DFT results

AcBr$_{3}$ (P6$_{3}$/m, No. 176)
functional: DFT-HSE06
theoretical band-gap energy: 5.20 eV

GaAlO3 (Cm), +1% biaxial strain in the (001) plane
functional: PBE+D3(BJ)
theoretical band-gap energy: 2.85 eV
experiment: GaAlO3 (alloy, R-3c): band gap 6.45 eV (film, XPS energy-loss onset)

CdHgAsCl (P3m1, No. 156), at p = 1 GPa
functional: DFT-r2SCAN
theoretical band-gap energy: 0.00 eV

LiGaO$_{2}$ (P4$_{1}$2$_{1}$2, No. 92)
functional: mBJ
theoretical band-gap energy: 5.54 eV
experiment: LiGaO2 (orthorhombic, Pna21): band gap 5.6 eV